DFT results

| crystal | symmetry | case | functional | result | lab value |
|---|---|---|---|---|---|
| NaCl-type scandium arsenide | - | (100) facet | r2SCAN+rVV10 | work function φ 4.4 eV | - |
| InAsS3 | Cm, No. 8 | - | HSE06 | computed VBM–CBM gap 1.5 eV | - |
| CaGe2O5 | Pbam, No. 55 | - | r2SCAN | mean atomic volume 11 Å^3/atom | CaGe2O5 (P1): volume 11.28 Å³/atom (diffraction) |
| SrAlIO6 | P-31c | (0001) surface | r2SCAN | surface energy 1.1 J/m^2 | - |
| YFeAl | Imma, No. 74 | - | r2SCAN | calculated density 5.09 g/cc; formation energy with respect to competing phases 50 meV atom⁻¹; energy of cohesion 4.40 eV per atom; density of states at the Fermi level 0.55 per eV per atom | - |
| erbium chromite | Pnma, No. 62 | - | r2SCAN+U | calculated density 8.27 g/cc; formation energy with respect to competing phases -50 meV atom⁻¹ | - |
| matlockite-type BaClF | P4/nmm | - | r2SCAN | calculated density 4.53 g/cc; formation energy with respect to competing phases -54 meV atom⁻¹; energy of cohesion 5.04 eV per atom | density 4.51 g/cm³ (tetragonal, 291 K) |
| BaSrMgWO6 | F-43m, No. 216 | - | r2SCAN+U | mean atomic volume 13 Å^3/atom | - |
| AgCrSe2 | R3m | - | HSE06 | computed VBM–CBM gap 1.2 eV | band gap 0.5 eV (ordered layered phase, single crystal, optical conductivity from reflectivity) |
| rock-salt BaS | Fm-3m | - | r2SCAN | computed VBM–CBM gap 2.6 eV | band gap 3.81 eV (an indirect gap, at an unstated temperature) |
| ScCo4Ge6 | R-3m | - | r2SCAN | calculated density 7.59 g/cc; formation energy with respect to competing phases 410 meV atom⁻¹; energy of cohesion 4.04 eV per atom; density of states at the Fermi level 0.39 per eV per atom | - |
| MnN | F-43m | - | r2SCAN | G 38 GPa; tensile modulus 106 GPa | - |
| mullite-type Bi2Fe2Al2O9 | - | - | r2SCAN+U | mean atomic volume 13 Å^3/atom | - |
| xenotime YPO4 | I41/amd | - | HSE06 | computed smallest direct band-gap energy Eg,dir 8.04 eV | optical gap 8.55 eV (powder, 7 K, exciton peak in VUV luminescence excitation spectrum) |
| spinel magnesium orthogermanate | - | (100) facet | r2SCAN | surface energy 1.7 J/m^2 | - |
| layered perovskite strontium pyroniobate | Cmc2_1, No. 36 | - | r2SCAN | magnetization M 0.0 μB/atom | - |
| Sr3PN | Pm-3m | (110) surface | r2SCAN+rVV10 | surface energy 0.7 J/m^2 | - |
| barium arsenate | R-3m, No. 166 | - | r2SCAN+rVV10 | bulk modulus B0 84 GPa | - |
| (H3O)I | R3m, No. 160 | - | derived from diffusion Monte Carlo on cohesion (with LDA's fixed nodes) and from the RPA on formation and cohesion (on r2SCAN's orbitals) | cohesive-energy deficit in the random-phase approximation (RPA) 0.15 eV per atom | - |
| Ruddlesden–Popper Ba3Zr2O7 | - | - | HSE06 | E (HSE06) 182 GPa; G 72 GPa; incompressibility 130 GPa; G_min 57.8 GPa; minimum thermal conductivity κ_min 1.135 W m⁻¹ K⁻¹ | - |
| Ni3PdSi4 | P21/m | - | r2SCAN | computed VBM–CBM gap 0.0 eV | - |
| FeNi5P | P4/mmm, No. 123 | - | r2SCAN | G 97 GPa; tensile modulus 253 GPa | - |
| As2Cl4 | P-1 | - | rev-vdW-DF2 | formation energy per atom -0.7 eV per atom | - |
| nchwaningite (Mn2SiO3(OH)2·H2O) | - | - | r2SCAN+U+rVV10 | mean atomic volume 9 Å^3/atom | volume 9.39 Å³/atom (diffraction) |
| Ga2SiSe | I-42d, No. 122 | (102) facet | r2SCAN | surface energy 0.8 J/m^2 | - |
| Y3Au | Pnma, No. 62 | (111) facet | r2SCAN | work function φ 3.0 eV | - |
| chalcopyrite cadmium germanium phosphide | I-42d, No. 122 | - | HSE06 | computed smallest direct band-gap energy Eg,dir 1.67 eV; computed SOC-corrected band gap 1.67 eV | band gap 1.72 eV (chalcopyrite, 298 K, direct), band gap 1.8 eV (chalcopyrite, 298 K) |
| Ti4MoC5 | R-3m, No. 166 | - | r2SCAN | magnetization M 0.0 μB/atom | - |
| Lu2MnTiO6 | P2_1/c, No. 14 | - | HSE06 | computed VBM–CBM gap 3.3 eV | - |
| 1T-PtS2 | P-3m1 | - | HSE06 | computed smallest direct band-gap energy Eg,dir 1.62 eV; computed SOC-corrected band gap 1.30 eV | band gap 0.95 eV (layer-type structure) |
| olivine-type Mg2SiS4 | - | - | r2SCAN | mean atomic volume 20 Å^3/atom | - |
| V4O9 | Pnma, No. 62 | - | r2SCAN | formation energy per atom -2.6 eV per atom | - |